When Mg10Si3O18H4 (Pnn2) is measured, the volume is 8.94 Å³/atom (diffraction).
Task: estimate the BLYP result for Mg₁₀Si₃O₁₈H₄ [No. 34].
Answer: volume 9.3 Å³/atom

In experiments on MgKF3 (Pm-3m), the bulk modulus is 75.6 GPa (298 K, ultrasonic pulse superposition).
Q: What does vdW-DF-cx give for parascandolaite (MgKF₃)?
A: The bulk modulus is 67 GPa.

Experimentally, FeNaCs2Cl6 (Fm-3m) has a = 10.34 Å (300 K, diffraction).
Q: What does vdW-DF3-opt2 give for elpasolite FeNaCs₂Cl₆?
A: The lattice constant a is 10.256 Å.

Q: What does r2SCANh give for BiCsGeS₄ [No. 14] (on the r2SCAN+rVV10 structure)?
A: The calculated least direct gap is 2.80 eV.

Experiment gives LaB6 (Pm-3m) a formation enthalpy of -400.4 kJ/mol (298 K, solution calorimetry in Pt).
Q: What does revPBE+D3 give for LaB6 [Pm-3m]?
A: The formation energy is -0.59 eV/atom.

Q: What does OFR2 give for spinel Cr₂ZnS₄ [No. 227]?
A: The spin moment of Cr is 2.59 μB.

As measured, MoI2 (Cmce) has a volume of 34.64 Å³/atom (diffraction).
Task: estimate the rVV10 result for MoI₂ [No. 64].
Answer: volume 35.5 Å³/atom

Q: What does r2SCAN+rVV10, harmonic give for Ca(OH)2 [P-3m1]?
A: The highest phonon at Γ with LO-TO splitting is 3803 cm⁻¹.